First-principles data

DFT (r2SCAN) run on Mn2RuPtAs2 in Pmn21 (remark: doubtful: it includes the strain energy of another functional's geometry) finished: formation energy = -0.33 eV atom⁻¹
MACE-MPA-0 (machine-learned potential) run on SnZrSe4, sheet finished: formation energy = -0.81 eV atom⁻¹
DFT (LDA) run on SnGe7 in Pmm2 finished: formation energy = 0.03 eV atom⁻¹
PBE+U run on K2Y2V3O10 in I4/mmm finished: formation energy = -2.83 eV atom⁻¹
revTPSS run on Sc2BGe2 in I4/mmm finished: formation energy = -0.15 eV atom⁻¹
DFT (PBE) run on L12 Fe3Pd finished: formation energy = 0.07 eV atom⁻¹
DFT (PBE) run on Ti2N in R-3m finished: formation energy = -1.26 eV atom⁻¹ [experimental value: Ti2N (P42/mnm): formation enthalpy -397.4 kJ/mol (handbook value quoted as experimental)]
PET-OMat-S (machine-learned potential) run on Au2Cu in P6_3/mmc finished: formation energy = -0.01 eV atom⁻¹
PET-OMat-S (machine-learned potential) run on Zn5S3SeTe in R3m finished: formation energy = -0.68 eV atom⁻¹
DFT (LDA) run on Y3Sc2InSb6 in P3m1 (remark: doubtful: it includes the strain energy of another functional's geometry) finished: formation energy = -0.86 eV atom⁻¹
DFT (PBE) run on CaIn2ZrO6 in R32 finished: formation energy = -2.20 eV atom⁻¹
DFT (PBEsol) run on K2NiO2 in I4/mmm finished: formation energy = -1.17 eV atom⁻¹
DFT (PBEsol) run on Si2GeSn in P3m1 finished: formation energy = 0.12 eV atom⁻¹
DFT (LDA) run on CrMn2GaN in P4/mmm, P4/mmm-ordered, unlike-pair fraction 33% finished: formation energy = -0.46 eV atom⁻¹
DFT (PBE) run on InAlBi2 in R-3m (remark: doubtful: it includes the strain energy of another functional's geometry) finished: formation energy = 0.13 eV atom⁻¹
PBE+U run on Gd2Y6Rh5B12 in C2/m finished: formation energy = -0.45 eV atom⁻¹
DFT (r2SCAN) run on Si2CGe in P-4m2 finished: formation energy = 0.29 eV atom⁻¹
DFT (PBEsol) run on Zr2GeSiO8 in P3 finished: formation energy = -2.77 eV atom⁻¹
LAK run on InVC2 in R3m (remark: doubtful: it includes the strain energy of another functional's geometry) finished: formation energy = 0.50 eV atom⁻¹
r²SCAN+rVV10 run on MgPt in Pm-3m (remark: doubtful: it includes the strain energy of another functional's geometry) finished: formation energy = -0.88 eV atom⁻¹ [experimental value: MgPt (P213): formation enthalpy -157 kJ/mol (give or take 0.022, at 298 K, by solution calorimetry)]
DFT (r2SCAN) run on WReO6 in P4/mmm, started as P4/mmm (remark: doubtful: it includes the strain energy of another functional's geometry) finished: formation energy = -2.02 eV atom⁻¹
PBE+D3(BJ) run on In4Te2SeS in I-4m2 (remark: doubtful: it includes the strain energy of another functional's geometry) finished: formation energy = -0.37 eV atom⁻¹
SevenNet-l3i5 (machine-learned potential) run on TiF3, sheet finished: formation energy = -3.25 eV atom⁻¹
DFT (PBE) run on ScGeSbTe4 in I-4m2 (remark: doubtful: it includes the strain energy of another functional's geometry) finished: formation energy = -0.38 eV atom⁻¹